DFT results

formula	symmetry	system	measured	method	remark	result
Cd2SnSiAs4	I-4, no. 82	Ta-on-Sn substitution (Ta_Sn), 1-in-4 replacement	-	HSE06	doubtful	calculated widest band gap in the vicinity of the Fermi level 0.606 eV
NaCNS	Pnma, no. 62	P-on-S substitution (P_S), 1-in-8 replacement	-	HSE06	-	calculated widest band gap in the vicinity of the Fermi level 2.825 eV; calculated ε(lowest unoccupied) − ε(highest occupied) 1.489 eV; cell spin magnetic moment 1 μB; largest atomic spin magnetic moment 0.203 μB
TaTe2H	R3m	-	-	r2SCAN+D3(BJ)-ATM	-	calculated widest band gap in the vicinity of the Fermi level 1.537 eV; calculated ε(lowest unoccupied) − ε(highest occupied) 1.537 eV
NaTl2BiI6	R3, no. 146	Te-on-I substitution (Te_I) (site 1 of 2), 1-in-18 replacement	-	LDA	-	calculated widest band gap in the vicinity of the Fermi level 1.605 eV; calculated ε(lowest unoccupied) − ε(highest occupied) 0.119 eV
RbCdZrF7	Cmcm, no. 63	-	-	vdW-DF2	-	calculated widest band gap in the vicinity of the Fermi level 5.155 eV; calculated ε(lowest unoccupied) − ε(highest occupied) 5.155 eV
Zr3GeO8	I-42m	Li substituting for Ge, 1 in 4	-	PBEsol	-	calculated widest band gap in the vicinity of the Fermi level 3.966 eV; calculated ε(lowest unoccupied) − ε(highest occupied) 0.000 eV
In3GaAl3N7	Cm, no. 8	neutral Ga-on-Al antisite (Ga_Al) (site 3 of 3), 42-atom simulation cell	-	HSE06	-	calculated widest band gap in the vicinity of the Fermi level 2.074 eV; calculated ε(lowest unoccupied) − ε(highest occupied) 2.074 eV
In3GaP4	I-42m, no. 121	neutral Ga-on-In antisite (Ga_In) (site 1 of 2), 32-atom simulation cell	In0.75Ga0.25P (P63mc): band gap 1.6 eV (nanostructure, 10 K, photoluminescence assigned to band-to-band emission)	r2SCAN	-	calculated widest band gap in the vicinity of the Fermi level 1.177 eV; calculated ε(lowest unoccupied) − ε(highest occupied) 1.177 eV
LaHCl2	R3m	neutral La interstitial, 28-atom cell	-	HSE06+D3(BJ)	-	calculated widest band gap in the vicinity of the Fermi level 4.163 eV; calculated ε(lowest unoccupied) − ε(highest occupied) 0.817 eV; cell spin magnetic moment 3 μB; largest atomic spin magnetic moment 0.462 μB
Mg3ZnO4	C2/m	neutral Zn interstitial, 32-atom cell	-	HISS	-	calculated widest band gap in the vicinity of the Fermi level 3.542 eV; calculated ε(lowest unoccupied) − ε(highest occupied) 1.848 eV
SrPb2Ti3O9	Pm	-	-	HSE06	-	calculated widest band gap in the vicinity of the Fermi level 3.267 eV; calculated ε(lowest unoccupied) − ε(highest occupied) 3.267 eV
SrB2PtO6	R-3	Ga substituting for B, 1 in 8	-	WC	-	calculated widest band gap in the vicinity of the Fermi level 1.954 eV; calculated ε(lowest unoccupied) − ε(highest occupied) 1.954 eV